Calculated properties

orthorhombic CoIr2Mo (No. 63) by LDA → average DOS within approximately ±0.2 eV of the Fermi level 0.859 states/eV per atom
trigonal Mo5W (No. 164) by TM → average DOS within approximately ±0.2 eV of the Fermi level 0.601 states/eV per atom
tetragonal ordered Ba0.5Sr0.5FeO3 (No. 123), shear strain of +2.25% between the [001] and [100] directions by OFR2 → average DOS within approximately ±0.2 eV of the Fermi level 0.217 states/eV per atom, maximum local spin moment 2.996 μ_B
HfTi2Cr2N5 (R3m) by optB86b-vdW → average DOS within approximately ±0.2 eV of the Fermi level 0.367 states/eV per atom, degree of spin polarisation around EF -0.51 %, maximum local spin moment 2.561 μ_B
TiNb2Ga3 (Cmmm) by PBEsol → average DOS within approximately ±0.2 eV of the Fermi level 0.431 states/eV per atom, arithmetic mean of the Voigt and Reuss shear moduli 54.77 GPa, E_Hill 146.7 GPa, Poisson's ratio (Hill) 0.339, longitudinal wave velocity of the polycrystalline aggregate 5.364 km s⁻¹, polycrystalline transverse sound velocity 2.646 km s⁻¹
tetragonal LiMgSrSi2 (No. 131), in the unit cell of SrMgZnSi2 by PBEsol → average DOS within approximately ±0.2 eV of the Fermi level 0.252 states/eV per atom, arithmetic mean of the Voigt and Reuss shear moduli 41.33 GPa, E_Hill 100.6 GPa, stiffness matrix element C11 98.72 GPa, stiffness matrix element C12 34.47 GPa, stiffness matrix element C13 40.53 GPa
orthorhombic Cr2VTiN4 (No. 25), at a pressure of 4.5 GPa by PBEsol (remark: doubtful) → average DOS within approximately ±0.2 eV of the Fermi level 0.453 states/eV per atom, degree of spin polarisation around EF -41.71 %, maximum local spin moment 2.126 μ_B
tetragonal Ni3Ti (No. 139) by LDA → average DOS within approximately ±0.2 eV of the Fermi level 0.784 states/eV per atom, average electron speed at the Fermi level 2.192 10⁵ m/s
monoclinic Al2NiCo3 (No. 8) by optB88-vdW → average DOS within approximately ±0.2 eV of the Fermi level 1.164 states/eV per atom, degree of spin polarisation around EF -44.09 %, maximum local spin moment 1.051 μ_B
tetragonal AuTi5 (No. 123) by BLYP → average DOS within approximately ±0.2 eV of the Fermi level 1.218 states/eV per atom
tetragonal ordered Mg0.25Zn0.75Pt (No. 139), under biaxial strain of +1.2% in the (100) plane by SOGGA → average DOS within approximately ±0.2 eV of the Fermi level 0.231 states/eV per atom, elastic strain energy 2.889 meV atom⁻¹, average of the two in-plane principal stresses (tension taken as positive) 2.627 GPa
tetragonal PdTi (No. 129), in the unit cell of TiAg by OFR2 → average DOS within approximately ±0.2 eV of the Fermi level 0.947 states/eV per atom, average electron speed at the Fermi level 2.645 10⁵ m/s
Ag4In3 (I4/mmm), at 10 GPa by r2SCAN (remark: doubtful) → average DOS within approximately ±0.2 eV of the Fermi level 0.252 states/eV per atom
orthorhombic IrBaK2O5 (No. 71), at a pressure of 4 GPa by PBEsol → average DOS within approximately ±0.2 eV of the Fermi level 0.633 states/eV per atom
tetragonal neodymium cuprate (No. 139) by PBEsol+SOC → average DOS within approximately ±0.2 eV of the Fermi level 1.405 states/eV per atom, maximum local spin moment 2.669 μ_B, largest magnitude of the atomic orbital moment μL 2.167 μ_B; vs expt.: ordered moment 1.3 μB (for Nd, roughly, at 0.4 K, by neutron scattering, on a single crystal)
tetragonal LaMg4Ge3 (No. 123) by HSE06 → average DOS within approximately ±0.2 eV of the Fermi level 0.247 states/eV per atom, arithmetic mean of the Voigt and Reuss shear moduli 36.75 GPa, E_Hill 91.53 GPa, stiffness matrix element C11 122.7 GPa, stiffness matrix element C12 23.63 GPa, stiffness matrix element C13 35.40 GPa
1T-VSeS (No. 156) by LDA (VWN) → average DOS within approximately ±0.2 eV of the Fermi level 0.836 states/eV per atom, average electron speed at the Fermi level 2.711 10⁵ m/s
LaHg2Tl (Fm-3m) by LDA (remark: doubtful) → average DOS within approximately ±0.2 eV of the Fermi level 0.352 states/eV per atom
tetragonal Co2Sr2O5 (No. 123) by PBEsol → average DOS within approximately ±0.2 eV of the Fermi level 0.857 states/eV per atom, degree of spin polarisation around EF -65.29 %, maximum local spin moment 1.315 μ_B; vs expt.: SrCoO2.5 (Ima2): ordered moment 3.12 μB (for Co, give or take 0.13, the larger of two, on the octahedral site, at 10 K, by neutron diffraction, on a powder)
orthorhombic SnIn3Cu2 (No. 65) by r2SCAN+SOC → average DOS within approximately ±0.2 eV of the Fermi level 0.395 states/eV per atom
orthorhombic InPd6Ge (No. 69) by BEEF-vdW → average DOS within approximately ±0.2 eV of the Fermi level 0.514 states/eV per atom
monoclinic PdHf2Si2 (No. 12) by r2SCAN+rVV10 → average DOS within approximately ±0.2 eV of the Fermi level 0.373 states/eV per atom
hR24-tungsten triboride (No. 166) by PBEsol → average DOS within approximately ±0.2 eV of the Fermi level 0.097 states/eV per atom
Co2ScO6 (P-31m) by LDA → average DOS within approximately ±0.2 eV of the Fermi level 0.623 states/eV per atom, degree of spin polarisation around EF -72.36 %, maximum local spin moment 0.873 μ_B